cubic HgAl2S4 (No. 227) / r²SCAN / cell volume per atom: 19.6 Å3/atom; vs measured: HgAl2S4 (I-4): volume 22.07 Å³/atom (diffraction)
monoclinic YSb3S6 (No. 11) / r²SCAN / cell volume per atom: 25.3 Å3/atom
cubic RaHfO3 (No. 221) / r²SCAN / cell volume per atom: 15.0 Å3/atom
tetragonal FeCo4Al5 (No. 123) / r²SCAN / cell volume per atom: 11.5 Å3/atom
monoclinic VOF2 (No. 9) / r2SCAN+U / cell volume per atom: 12.6 Å3/atom
cubic Laves phase ScAl2 / r²SCAN / cell volume per atom: 18.0 Å3/atom
InGaS3 (Cmc21) / HSE06+D3 / cell volume per atom: 21.5 Å3/atom
sillenite Bi12ZrO20 / r²SCAN / cell volume per atom: 16.4 Å3/atom